[r2SCAN+D3(BJ)-ATM] TeO3 in P6322: computed widest band gap in the vicinity of the Fermi level = 0.942 eV, computed occupied-unoccupied gap = 0.942 eV; vs measured: TeO3 (VF3-type rhombohedral (phase I, beta-TeO3), R-3c): band gap = 3.25 eV (powder)
[DFT (PBEsol)] geikielite (magnesium titanate), cobalt replacing titanium, 1 of 8 replaced (remark: doubtful): computed widest band gap in the vicinity of the Fermi level = 1.220 eV; vs measured: undoped MgTiO3 (geikielite, R-3): band gap = 3.7 eV
[HSE12s] zinc-blende ZnS in F4̄3m: computed widest band gap in the vicinity of the Fermi level = 3.560 eV, computed occupied-unoccupied gap = 3.560 eV; vs measured: band gap = 3.7 eV (zinc blende)
[DFT (r2SCAN)] Ag5InF8 in I-4, neutral O interstitial, 28-atom cell: computed widest band gap in the vicinity of the Fermi level = 0.241 eV, computed occupied-unoccupied gap = 0.241 eV
[hybrid DFT (HSE06)] stannite Cu₂ZnGeTe₄, indium replacing germanium, 1 of 4 replaced: computed widest band gap in the vicinity of the Fermi level = 0.200 eV, computed occupied-unoccupied gap = 0.000 eV
[DFT-LDA] tellurium dioxide (TeO₂) in C2/c: computed widest band gap in the vicinity of the Fermi level = 2.519 eV, computed occupied-unoccupied gap = 2.519 eV; vs measured: TeO2 (amorphous): optical gap = 3.79 eV (bulk glass)
[evGW0@PBEsol] ZnInGaSe₃Te in P1: computed widest band gap in the vicinity of the Fermi level = 1.878 eV, computed occupied-unoccupied gap = 1.878 eV
[hybrid DFT (HSE06)] BaIn2Te4 in Cccm, Se substituting for Te (site 1 of 2), 1 in 16: computed widest band gap in the vicinity of the Fermi level = 1.775 eV, computed occupied-unoccupied gap = 1.775 eV
[hybrid DFT (HSE06)] CoTcCl₆ in P3̄1m, neutral interstitial hydrogen, 24-atom supercell (remark: doubtful): computed widest band gap in the vicinity of the Fermi level = 1.210 eV, computed occupied-unoccupied gap = 1.210 eV, M_tot per cell = 1 Bohr magnetons
[evGW@r2SCAN] zinc metasilicate (ZnSiO₃) in R3m, nitrogen replacing oxygen (site 1 of 3), with 16.7% nitrogen: computed widest band gap in the vicinity of the Fermi level = 2.395 eV, computed occupied-unoccupied gap = 2.395 eV
[r2SCAN+D3(BJ)] strontium tungstate (SrWO₄) in C2/c: computed widest band gap in the vicinity of the Fermi level = 5.065 eV, computed occupied-unoccupied gap = 5.065 eV
[OFR2] HfTiGe₂O₈ in Cm, neutral germanium self-interstitial, 36-atom supercell (remark: doubtful: a missing or small moment may come from starting with too little spin, or none): computed widest band gap in the vicinity of the Fermi level = 2.465 eV, computed occupied-unoccupied gap = 0.000 eV